Tl3AsSe2S (Cm), +1.6% uniaxial strain along [001]; r²SCAN; volume: 29.6 Å³ per atom
TiCrC2 (R-3m), -1.5% biaxial strain in the (11-20) plane; PET-OMAD-S (machine-learned potential); volume: 8.8 Å³ per atom
ZrGe2SiO8 (P3m1); MACE-MPA-0+D3(BJ) (machine-learned potential); volume: 22.6 Å³ per atom
Bi2RuAlO6 (P4/mmm); PBE; volume: 11.8 Å³ per atom
MgSn5O6 (Cm), at 3 GPa; PBE+D3(BJ); volume: 16.0 Å³ per atom
ferroelectric lithium niobate (R3c), +0.8% biaxial strain in the (10-10) plane; PBEsol; volume: 10.6 Å³ per atom [measured: unstrained LiNbO3 (R3c): volume 10.61 Å³/atom (293 K, diffraction)]
FeCo3 (Pmmm), -1% uniaxial strain along [010]; PBEsol; volume: 10.6 Å³ per atom
Er (Fm-3m), -1.6% uniaxial strain along [001]; MACE-MPA-0 (machine-learned potential); volume: 30.6 Å³ per atom [measured: unstrained Er (P63/mmc): volume 30.50 Å³/atom (43 K, diffraction)]
Nb3VC2 (P3m1); r²SCAN+D3(BJ); volume: 13.2 Å³ per atom
Ga4N3P (P3m1); PBE+D3; volume: 13.9 Å³ per atom
ordered W0.5Mo0.5Te2 (Pm), +1% biaxial strain in the (001) plane; PBE+D3(BJ); volume: 24.5 Å³ per atom
Ba2CdGeO5 (Pmm2); r²SCAN; volume: 16.9 Å³ per atom
AuInO3 (C2/c), -2% biaxial strain in the (010) plane; PBE; volume: 13.8 Å³ per atom
RbNaHI (P4mm); PBE; volume: 35.1 Å³ per atom
Hf3ZrS6Se2 (Cm), -1.2% biaxial strain in the (100) plane; PBE+D3(BJ); volume: 21.9 Å³ per atom
GeWO5 (I4mm), at 4.5 GPa; PET-MAD-S 1.6 (machine-learned potential); volume: 15.5 Å³ per atom
Cr3Si-type V3Pt, -1.5% biaxial strain in the (110) plane; PBE; volume: 13.7 Å³ per atom [measured: unstrained V3Pt (Pm-3n): volume 13.89 Å³/atom (diffraction)]
Ga3AlP3As (Cm), +0.8% biaxial strain in the (001) plane; GFN1-xTB (tight binding); volume: 22.6 Å³ per atom
Li2CoGe2O6 (Fdd2); PBE+U; volume: 12.7 Å³ per atom
SrBiSbO6 (P312), at 20 GPa; PBE+D3; volume: 13.3 Å³ per atom
AgNiFeF6 (P42nm); PBE+U; volume: 13.4 Å³ per atom
Mg3ZnO4 (Imm2), +1% uniaxial strain along [100]; MACE-MPA-0 (machine-learned potential); volume: 11.4 Å³ per atom
ordered In0.5Ga0.5P (P3m1), +3% uniaxial strain along [11-20]; PET-OMat-S (machine-learned potential); volume: 24.0 Å³ per atom
Cs2Pb2Cl3Br3 (P-4m2); PW91; volume: 41.0 Å³ per atom